Computed values

Ca2CuFeO3Se in P4/nmm
functional: DFT-r2SCAN
dν/dP of the highest-wavenumber mode: 4.8 cm-1/GPa
Gruneisen parameter of the highest phonon mode: 0.72
minimum mode Grüneisen parameter for frequencies at or above 50 cm-1: 0.56
incompressibility: 102 GPa

Sr4RuO6 in R-3c
functional: DFT-r2SCAN
average vibrational frequency of the strontium atoms: 146 1/cm
average vibrational frequency of the ruthenium atoms: 248 1/cm
average vibrational frequency of the oxygen atoms: 365 1/cm

PtSn4 in Ccce
functional: DFT-r2SCAN
max. phonon frequency: 154 1/cm
average phonon frequency ⟨ω⟩: 102 1/cm
Debye temperature θD from the average phonon frequency: 196 K
width of the widest forbidden frequency range between phonon bands: 0 1/cm
E_ZPE: 19.0 meV per atom
isochoric specific heat capacity (298 K): 0.182 J/g·K
expt.: Debye temperature = 210 K (orthorhombic PtSn4-type, single crystal, calorimetric, specific heat)

In2TeS4 in I4/m, hole-type charge carriers
functional: HSE06 + spin-orbit coupling
Seebeck coefficient S at T = 600 K and doping concentration 1e+18 cm⁻³: 797 uV/K
Seebeck coefficient S at T = 600 K and doping concentration 1e+19 cm⁻³: 599 uV/K
Seebeck coefficient S at T = 600 K and doping concentration 1e+20 cm⁻³: 400 uV/K
Seebeck coefficient S at T = 600 K and doping concentration 1e+21 cm⁻³: 201 uV/K

chalcopyrite ZnGeSb2, hole-type charge carriers
functional: HSE06 + spin-orbit coupling
maximum power factor divided by relaxation time at 300 K: 4.2 ×10¹⁰ W/(m K² s)
maximum power factor divided by relaxation time at 600 K: 16 ×10¹⁰ W/(m K² s)
maximum power factor divided by relaxation time at 900 K: 33 ×10¹⁰ W/(m K² s)

CaMg5Se6 in C2/m, conduction electrons
functional: HSE06 + spin-orbit coupling
Seebeck coefficient S at T = 600 K and doping concentration 1e+18 cm⁻³: -531 uV/K
Seebeck coefficient S at T = 600 K and doping concentration 1e+19 cm⁻³: -335 uV/K
Seebeck coefficient S at T = 600 K and doping concentration 1e+20 cm⁻³: -160 uV/K
Seebeck coefficient S at T = 600 K and doping concentration 1e+21 cm⁻³: -51 uV/K

Ba3Te2S in P-3m1, at 300 K
functional: r2SCAN+rVV10
phonon frequency below which 50% of the heat is carried for a grain size of 100 nm: 52 1/cm
phonon frequency below which 90% of the heat is carried for a grain size of 100 nm: 87 1/cm

SrAl2Ge2 in P-3m1
functional: DFT-r2SCAN
thermal expansion coefficient along the a axis at 300 K: 10.3 ppm/°C
coefficient of linear thermal expansion (CLTE) parallel to b at 300 K: 10.3 ppm/°C
linear thermal expansion coefficient along the c axis at 300 K: 15.0 ppm/°C

O3-NaCoO2
functional: r2SCAN+U
⟨ħω_LO⟩: 70 meV

ZrTe in P-6m2, at 600 K
functional: DFT-r2SCAN
remark: metallic, and in good metals electrons carry most of the heat; the lattice part leaves out scattering by electrons, so may be too high
lattice thermal conductivity along the a axis: 9.2 W/(m K)
κL along b: 9.2 W/(m K)
lattice thermal conductivity along [001]: 18 W/(m K)

ScAgGe in P-62m
functional: DFT-r2SCAN
1D u_rms(Sc) at 0 K: 0.047 Å
1D u_rms(Ag) at 0 K: 0.040 Å
1D u_rms(Ge) at 0 K: 0.040 Å

alpha-YSF in P4/nmm, at 600 K
functional: DFT-r2SCAN
percentage ratio of third-order to harmonic forces under classical thermal sampling: 19
four-phonon percentage of the total scattering rate of heat-carrying phonons: 12
coherence contribution to lattice thermal conductivity in percent: 12

Ag2PdP2O7 in C2/c
functional: r2SCAN + spin-orbit coupling
remark: The undoped crystal's own electrons and holes change the coefficient by 10 μV/K or more up to 10¹⁸ per cm³ at 900 K, and the second set's often at heavier doping and lower temperature too. Those values hang on the gap, and on giving electrons and holes the same relaxation time. r2SCAN usually makes a gap too narrow. HSE06 gives these bands a gap of 3.13 eV
intrinsic carrier concentration at 900 K: 5.5e+16 per cm³

CdI2-type NiTe2
functional: r2SCAN+rVV10
heat of formation: -0.24 eV per atom
expt.: formation enthalpy = -21 kcal/mol (298 K)

C2H5KN3O4PS in P-1, conduction electrons
functional: r2SCAN + spin-orbit coupling
Seebeck coefficient S at T = 300 K and doping concentration 1e+18 cm⁻³: -688 uV/K
Seebeck coefficient S at T = 300 K and doping concentration 1e+19 cm⁻³: -489 uV/K
Seebeck coefficient S at T = 300 K and doping concentration 1e+20 cm⁻³: -292 uV/K
Seebeck coefficient S at T = 300 K and doping concentration 1e+21 cm⁻³: -101 uV/K

Au2O(SeO3)2 in Pba2
functional: DFT-r2SCAN
remark: signs depend on the cell's orientation
nonlinear optical coefficient d32: 3.78 pm/V
nonlinear optical coefficient d31: 3.32 pm/V
nonlinear optical coefficient d33: 1.36 pm/V